crystal & symmetry & case & theory & remark & result & observed \\
\hline
trigonal Nb4CNS2 & P-3m1 & shear strain of +1.2% between the [1-100] and [0001] directions & PET-OMAD-S (machine-learned potential) & - & E_strained − E_unstrained 0.799 meV/atom; σ_shear 1.526 GPa & - \\
orthorhombic AlB3N4 & Imm2 & at p = 2 GPa & PBE+D3(BJ) & - & longest center-to-vertex distance in the B coordination polyhedron 1.569 Å; ΔV/V_0 -5.193 % & - \\
rhombohedral ordered Cd0.2Hg0.8S & R3m & - & PBEsol & - & E_f -0.29 eV per atom & - \\
β-quartz SiO2 & - & +4.5% biaxial strain parallel to (0001) & GW (G₀W₀@PBE) & - & calculated min. direct gap 8.737 eV & unstrained SiO2 (P42/mnm): optical gap 8.75 eV (single crystal, 290 K, optical absorption threshold) \\
BiRu2AsO6 & R3 & - & MACE-MPA-0 (machine-learned potential) & doubtful: it relaxed to a cell whose proportions differ from the given one's by over 8% & elastic stiffness coefficient c44 37.38 GPa; Poisson's ratio (Voigt–Reuss–Hill average) 0.362; polycrystalline longitudinal sound velocity 4.086 km/s; transverse acoustic velocity v_T in polycrystalline form 1.902 km/s; Debye temperature derived from elastic moduli 272.7 K & - \\
trigonal Nb5TiN6 & P-3m1 & - & SevenNet-l3i5 (machine-learned potential) & - & elastic stiffness coefficient c44 113.8 GPa & - \\
w-BN & - & shear strain of +1.12% between the [1-100] and [11-20] directions & non-SCC DFTB (tight binding) & - & E_strained − E_unstrained 0.773 meV/atom; σ_shear 3.470 GPa & - \\
tetragonal GeH & P42/mmc & - & LDA & - & D(E) averaged from about 0.2 eV below to about 0.2 eV above E_F 0.299 states/eV per atom; ⟨v_F⟩ 11.09 10⁵ m/s & - \\